First-principles data

Formula & Symmetry & System & Theory & Remark & Result & expt. \\
\hline
Li$_4$Si$_2$S$_5$O & Cm, monoclinic & - & HSE06 hybrid DFT & - & atomic volume 18.0 Å^3/atom & - \\
SnCoCuSe$_4$ & Imma, orthorhombic & biaxially strained by +2% in the (001) plane & HSE06 hybrid DFT & - & atomic volume 21.3 Å^3/atom & - \\
B1 NaF & - & biaxially strained by +1.6% in the (001) plane & DFT (PBEsol) & - & hole conductivity effective mass (directional harmonic mean) 2.380 m_0; strain energy E$_s$ 1.613 meV atom⁻¹; average in-plane stress (σ$_{xx}$ + σ$_{yy}$)/2 (tensile > 0) 1.681 GPa & - \\
Ba2Pd4AuBi3 & P-4m2 & - & SevenNet-l3i5 (machine-learned potential) & without LO-TO splitting & maximum zone-center phonon frequency (no LO-TO splitting) 125 cm⁻¹ & - \\
C10H10O4Se2 & P-1 & on the lattice of C10H10O4S2 & MVS & - & theoretical E$_g$^dir 3.412 eV & - \\
Sn$_3$Bi$_2$Sb$_6$ & R3m, rhombohedral & - & r2SCAN meta-GGA & - & E$_f$ 0.03 eV atom⁻¹ & - \\
Ge$_2$H$_4$O$_2$SSe & Pc, monoclinic & - & optB88-vdW & - & average electron effective mass 0.71 m_0 & - \\
L12 Al$_3$U & - & ε_[001] = +0.75%, uniaxial & HSE06 hybrid DFT & not the ground state & theoretical E$_{gap}$ 0.00 eV & unstrained Al3U (Pm-3m): band gap 0 eV (a metal, no gap) \\
AlNiIrMn & Pmmm, orthorhombic & - & rMS-RPBEl & doubtful: it includes the strain energy of another functional's geometry & E$_f$ -0.56 eV atom⁻¹ & - \\
Ru$_6$Nb$_2$Ta$_3$Cu & P4mm, tetragonal & - & SevenNet-l3i5 (machine-learned potential) & - & atomic volume 15.7 Å^3/atom & - \\
Sn2S3Se & P-1 & - & DFT-LDA & - & hole conductivity effective mass (directional harmonic mean) 1.751 m_0 & - \\
Cs3SbO4 & Imm2 & - & HSE06+BSE & - & binding energy E$_{bind}$ of the lowest momentum-direct exciton 1.655 eV; lowest bright exciton energy 3.353 eV; real part of the complex refractive index at 589 nm with excitonic effects 1.813 & - \\
CoTi$_3$Hf$_3$SeS & P$\bar{6}$, hexagonal & +1.6% biaxial strain parallel to (0001), zero out-of-plane strain & HISS+SOC & - & theoretical E$_{gap}$ 0.00 eV & - \\
Mo$_2$TaB$_2$ & P4/mbm, tetragonal & biaxially strained by +0.8% in the (001) plane & r2SCAN meta-GGA & - & atomic volume 11.9 Å^3/atom & - \\
Pt$_3$Lu$_2$Mg$_2$ & R$\bar{3}$m, rhombohedral & - & LAK & doubtful: it includes the strain energy of another functional's geometry & E$_f$ -1.07 eV atom⁻¹ & - \\
Sn$_2$Ga$_3$PdLi$_3$ & P$\bar{6}$2m, hexagonal & - & DFT (PBEsol) & - & ρ$_{calc}$ 6.059 g/cm³; mean nearest-neighbour distance 2.657 Å; a 7.512 Å; c 3.218 Å; mean first-shell distance ⟨R⟩ for the Li site 2.696 Å & - \\
WCoNi2 & I4/mmm & - & r2SCAN meta-GGA & - & atomic volume 11.5 Å^3/atom & - \\
CaCuRbS$_2$ & Cmme, orthorhombic & - & TM & - & average electron effective mass 0.76 m_0 & - \\
AlCuNiTi & P$\bar{3}$m1, trigonal & - & DFT (PBEsol) & - & C$_{33}$ 288.8 GPa; C$_{44}$ 60.49 GPa; ν$_{VRH}$ 0.285; polycrystalline longitudinal sound velocity 6.505 km/s; transverse wave speed c$_T$ in a polycrystalline solid 3.567 km/s; θ$_D$^el 499.5 K & - \\
Ni$_4$VHfSi$_4$ & Cmmm, orthorhombic & - & MACE-MPA-0 (machine-learned potential) & - & incompressibility 155 GPa & - \\
TlLa$_2$NaSe$_3$S & C2/m, monoclinic & C2/m atomic arrangement with 50% mixed pairs & HSE06 hybrid DFT & - & energy relative to the ordered Pm structure 8.665 meV atom⁻¹ & - \\
AlAg$_7$ & Pmmm, orthorhombic & - & r2SCAN meta-GGA & - & electronic density of states near the Fermi level (within about 0.2 eV) 0.257 states/eV per atom; G$_H$ 29.05 GPa; polycrystalline Young's modulus (Hill) 79.89 GPa; ν$_{VRH}$ 0.375; polycrystalline longitudinal sound velocity 3.905 km/s; transverse wave speed c$_T$ in a polycrystalline solid 1.745 km/s & - \\
Mo$_2$As$_2$P & Cm, monoclinic & - & HISS & doubtful: it includes the strain energy of another functional's geometry & E$_{rel}$ (reference: Imm2 ordering, 30% unlike pairs) -26.77 meV atom⁻¹ & - \\
W$_2$ZrHfC$_2$N$_2$ & C2/m, monoclinic & - & HSE06 hybrid DFT & - & E$_f$ -0.52 eV atom⁻¹ & - \\